PET-MAD-S 1.6 (machine-learned potential) run on GaAl2NAs2 [P3m1, #156] finished: formation enthalpy = -0.41 eV/atom
PET-OMat-S (machine-learned potential) run on hcp Pt [P63/mmc] finished: average volume per atom = 15.7 Å3/atom [measured: Pt (Fm-3m): volume 15.09 Å³/atom (diffraction)]
HSE06 run on bismuth sulphide, 2D sheet finished: calculated E_g = 1.73 eV
r2SCAN run on NaLiY2Se4 [Cm] finished: average volume per atom = 24.2 Å3/atom
SevenNet-0 (machine-learned potential) run on ordered Ba0.5Ca0.5FCl [P4mm, #99] finished: shear modulus (VRH average) = 15.33 GPa, VRH Young's modulus = 41.33 GPa, single-crystal elastic constant C11 = 75.27 GPa, single-crystal elastic constant C12 = 27.51 GPa, single-crystal elastic constant C13 = 35.32 GPa, single-crystal elastic constant C33 = 60.91 GPa
PBE run on Sn2Ge3SiN8 [C2], +2.4% biaxial strain in the (001) plane finished: E(ε) − E(0) = 14.06 meV/atom, average in-plane stress (tensile positive) = 7.501 GPa
PBEsol run on WCoNi2Si8 [P2/m, #10] finished: calculated E_g = 0.00 eV
PET-OMat-S (machine-learned potential) run on HfTi3CN3 [Amm2, #38] finished: K_0 = 253 GPa
HSE06@PBE run on HfC [P63mc], started as P63mc (form 2) finished: calculated lowest direct bandgap = 1.421 eV
PBE+D3(BJ) run on 3R-tungsten(IV) sulfide [R3m, #160], (0001) in-plane biaxial strain of -2.4% finished: average volume per atom = 16.7 Å3/atom [measured: unstrained WS2 (R3m): volume 17.74 Å³/atom (diffraction)]
PBE run on Hf4CN3 [R-3m, #166], uniaxial strain ε = +2% along [0001] finished: N(E) within ~0.2 eV of E_F = 0.270 states/eV per atom
PBEsol+D3(BJ)-ATM run on WMoS2Se2 [P-6m2] finished: harmonic average of the effective mass of holes over crystal directions = 0.699 mₑ, shear modulus (VRH average) = 56.27 GPa, VRH Young's modulus = 134.2 GPa, single-crystal elastic constant C11 = 239.2 GPa, single-crystal elastic constant C12 = 49.78 GPa
rev-vdW-DF2 run on BAs [P63/mmc] finished: lowest zone-center optical phonon frequency (negative if imaginary) = 26.37 cm^-1
PBEsol run on LHO [Cmc21, #36] finished: crystal density = 7.901 g cm⁻³, mean nearest-neighbour (NN) spacing = 2.103 Å, a = 4.046 Å, lattice parameter b = 27.20 Å, length of lattice vector c = 5.705 Å, average distance from the Hf site to its first coordination shell = 2.055 Å [measured: La2Hf2O7 (pyrochlore, Fd-3m): density 7.84 g/cm³]
rev-vdW-DF2 run on Mo2STe3 [Imm2], +1% biaxial strain in the (010) plane, other dimensions held finished: calculated E_g = 0.50 eV
PBE run on ordered Hf0.5Ti0.5Si2 [F222, #22] finished: formation enthalpy = -0.50 eV/atom
PBEsol run on polar orthorhombic hafnium(IV) oxide [Pca21, #29], +2.4% strain along [100], no Poisson relaxation (remark: without LO-TO splitting) finished: highest-frequency Γ mode without LO–TO splitting = 713 cm^-1 [measured: unstrained HfO2 (P21/c): highest zone-centre phonon 773 cm⁻¹ (Raman scattering)]
r2SCAN run on Ba3HfTi2O9 [Amm2, #38], +2.4% strain along [001], no Poisson relaxation finished: E(ε) − E(0) = 4.852 meV/atom, stress along the uniaxial loading direction (positive for tension) = 5.071 GPa
HSE06 run on LiMnAsO4 [Pnma], +1% uniaxial strain along [001] (remark: not the ground state) finished: calculated E_g = 2.94 eV
PBE+D3(BJ) run on Sb2Se2Te [R-3m, #166], (0001) in-plane biaxial strain of +1% finished: a = 4.150 Å, length of lattice vector c = 28.26 Å, crystal density = 6.252 g cm⁻³, mean nearest-neighbour (NN) spacing = 2.890 Å, minimum first-shell coordination distance d_min of Te = 3.140 Å, first-shell Te bond distance (max.) = 3.140 Å [measured: unstrained Sb2Se2Te (hexagonal, R-3m): a = 4.12, c = 29.5 Å (single crystal, approximate, end of single-phase solid solution range)]
MACE-MPA-0+D3(BJ) (machine-learned potential) run on Lu2Si2O7 [P21/m] finished: K_0 = 124 GPa
CHGNet 0.3.0 (machine-learned potential) run on fluorite-type cobalt disilicide [Fm-3m, #225] finished: average volume per atom = 12.9 Å3/atom [measured: volume 12.87 Å³/atom (diffraction)]
rVV10 run on SiSSe [P3m1, #156] finished: average volume per atom = 20.5 Å3/atom
PBE+D3 run on rhombohedral cesium tribromogermanate [R3m, #160] finished: calculated lowest direct bandgap = 1.023 eV